Simulation summary

At the r²SCAN level, Dy2 O12 W3 (space group C2/c, No. 15) (for T = 300 K) shows an a-axis lattice thermal conductivity of 2.0 W/mK, a lattice thermal conductivity along the b axis of 1.8 W/mK and a LTC along the c-axis of 2.0 W/mK.
At the r²SCAN level, CoMn2S4 (space group C2/m) (at 300 K) (remark: metallic, and in good metals electrons carry most of the heat; the lattice part leaves out scattering by electrons, so may be too high) shows a phononic part of the thermal conductivity of 1.6 W/mK, a phonon thermal conductivity of the isotopically pure crystal of 1.6 W/mK, a lattice thermal conductivity at a crystallite size of 100 nm of 1.4 W/mK, a phonon thermal diffusivity Dph of 0.67 mm²/s, a CV/V of 2.32 MJ/(m³ K) and a heat-capacity-weighted anharmonic linewidth (% of frequency) of 6.3.
Experiment gives Bi1 K1 Mg1 (P4/nmm) a thermal conductivity of 3.4 W/(m K) (single crystal, in the basal plane, 300 K, steady-state heater and sink). According to r²SCAN+rVV10, Bi1 K1 Mg1 (space group P4/nmm, No. 129) (for T = 300 K) has a phononic part of the thermal conductivity of 3.2 W/mK, a phonon thermal conductivity of the isotopically pure crystal of 3.2 W/mK, a lattice thermal conductivity at a crystallite size of 100 nm of 2.1 W/mK, a phonon thermal diffusivity Dph of 2.7 mm²/s, a CV/V of 1.21 MJ/(m³ K) and a heat-capacity-weighted anharmonic linewidth (% of frequency) of 1.5.
At the r²SCAN+U level, γ-MnO2 (space group C2/m) (at 600 K) shows a phononic part of the thermal conductivity of 24 W/mK, a phonon thermal conductivity of the isotopically pure crystal of 24 W/mK, a lattice thermal conductivity at a crystallite size of 100 nm of 16 W/mK, a phonon thermal diffusivity Dph of 6.2 mm²/s, a CV/V of 3.85 MJ/(m³ K) and a heat-capacity-weighted anharmonic linewidth (% of frequency) of 1.2.
At the r²SCAN level, Gd3AlCrS7 (space group P1) (at 300 K) shows an a-axis lattice thermal conductivity of 1.5 W/mK, a lattice thermal conductivity along the b axis of 1.1 W/mK and a LTC along the c-axis of 1.1 W/mK.
At the r²SCAN+rVV10 level, As4 In2 Sr3 (space group Pnnm, No. 58) (for T = 300 K) shows a phononic part of the thermal conductivity of 2.2 W/mK, a phonon thermal conductivity of the isotopically pure crystal of 2.2 W/mK, a lattice thermal conductivity at a crystallite size of 100 nm of 1.5 W/mK, a phonon thermal diffusivity Dph of 1.5 mm²/s, a CV/V of 1.40 MJ/(m³ K) and a heat-capacity-weighted anharmonic linewidth (% of frequency) of 1.4.
At the r²SCAN+rVV10 level, Ba6 S14 Zn6 Zr1 (space group I4/mcm, No. 140) (for T = 600 K) shows an a-axis lattice thermal conductivity of 0.57 W/mK, a lattice thermal conductivity along the b axis of 0.57 W/mK and a LTC along the c-axis of 1.0 W/mK.
According to r²SCAN+rVV10, Cs3 O3 Sb1 (space group P213, No. 198) (for T = 300 K) has a phononic part of the thermal conductivity of 0.70 W/mK, a phonon thermal conductivity of the isotopically pure crystal of 0.70 W/mK, a lattice thermal conductivity at a crystallite size of 100 nm of 0.59 W/mK, a phonon thermal diffusivity Dph of 0.51 mm²/s, a CV/V of 1.39 MJ/(m³ K) and a heat-capacity-weighted anharmonic linewidth (% of frequency) of 5.6.